DFT results

Formula & Space group & System & expt. & Theory & Remark & Result \\
\hline
tetragonal YSc2InN4 & #119 & +1.5% (001) biaxial strain, out-of-plane dimension fixed & - & DFT-PBEsol & doubtful & low-frequency dielectric constant 141.5 \\
B2 MnPd & - & - & volume = 15.63 Å³/atom (diffraction) & optB88-vdW & not the ground state & average volume per atom 15.1 Å³/atom \\
monoclinic Pt2PdNiGe4 & #6 & -4.5% uniaxial strain parallel to [001] & - & DFT-PBE & - & mean density of states in a window of roughly ±0.2 eV centred on EF 0.281 states/eV per atom; strain energy 11.69 meV/atom; uniaxial tensile stress (negative in compression) -5.023 GPa \\
Os & P63/mmc & +0.75% biaxial strain in the (0001) plane & unstrained Os (P63/mmc): volume = 13.98 Å³/atom (diffraction) & DFT-PBEsol & - & average volume per atom 14.1 Å³/atom \\
Si2CGe & P3m1 & - & - & DFT (r2SCAN) & - & mean density of states in a window of roughly ±0.4 eV centred on EF 0.205 states/eV per atom \\
gamma-Fe & - & - & Young's modulus = 120 GPa (austenite (fcc), 1185 K, dynamic technique), C11 = 154 GPa (fcc, 1428 K); Fe (α bcc, Im-3m): shear modulus = 82 GPa & DFT-PBE & not the ground state & mean density of states in a window of roughly ±0.2 eV centred on EF 1.469 states/eV per atom; ⟨vF⟩ 3.752 10⁵ m/s; near-EF spin polarization 16.60 %; Voigt–Reuss–Hill shear modulus 139.7 GPa; Young's modulus (Voigt–Reuss–Hill average) 343.7 GPa; elastic constant C11 336.3 GPa \\
rhombohedral Cd2TiSnO6 & #146 & - & - & DFT-PBEsol & - & a-axis lattice constant 5.380 Å; lattice constant c 14.88 Å; ρ_calc 6.508 g/cm³; average nearest-neighbor distance 2.025 Å; shortest Ti–neighbor distance in the first coordination shell 1.910 Å; distance from Ti to its farthest first-shell neighbor 2.069 Å \\
fluorite-type TiH2 & - & at 3 gigapascals & - & PET-OMat-S (machine-learned potential) & - & lowest optical-branch frequency at the BZ center (negative for an imaginary mode) 1125 1/cm \\